First-principles data

When the yttrium palladium silicide Y2PdSi (Amm2, No. 38) is calculated with PBEsol, the cell volume per atom is 21.8 A^3/atom.
When Ag2Ir5 intermetallic (I4/mmm, No. 139) is calculated with PBEsol, the cell volume per atom is 14.7 A^3/atom.
We ran LDA on LaTiNi2Ge2 (P-3m1) and found that its cell volume per atom is 16.5 A^3/atom.
We ran r2SCAN on CsBrF6 (R-3m) and found that its cell volume per atom is 18.8 A^3/atom. In the lab, CsBrF6 (R-3) shows a volume of 17.48 Å³/atom (diffraction).
When CdZn3Hg2S5Se (Cm) (+2.4% biaxial strain in the (001) plane) is calculated with r2SCAN, the cell volume per atom is 23.6 A^3/atom.
We ran optB88-vdW on the tantalum tungsten vanadium germanide TaWV2Ge2 (P4mm, No. 99) and found that its cell volume per atom is 15.2 A^3/atom.
We ran OFR2 on AuHg2AlS4 (I-42m) and found that its cell volume per atom is 23.1 A^3/atom.
When B5N4P (I-4, No. 82) (+2.4% uniaxial strain parallel to [001]) is calculated with r2SCAN, the cell volume per atom is 7.1 A^3/atom.
We ran PET-OMat-S (machine-learned potential) on the cesium strontium phosphide CsSrP (R-3m, No. 166) and found that its cell volume per atom is 40.7 A^3/atom.
We ran vdW-DF2 on the aluminum chloride AlCl3 (R-3, No. 148) (at a pressure of 6 GPa) and found that its cell volume per atom is 19.9 A^3/atom. Experimentally, AlCl3 (C2/m) at ambient pressure has a volume of 22.09 Å³/atom (diffraction).
When the gold chromium oxide Au2CrO2 (P-3m1, No. 164) (-1% (0001) biaxial strain) is calculated with PBEsol, the cell volume per atom is 12.6 A^3/atom.
We ran r²SCAN+D3(BJ) on C3BrN (P2_1/m, No. 11) (at a pressure of 3 GPa) and found that its cell volume per atom is 15.6 A^3/atom.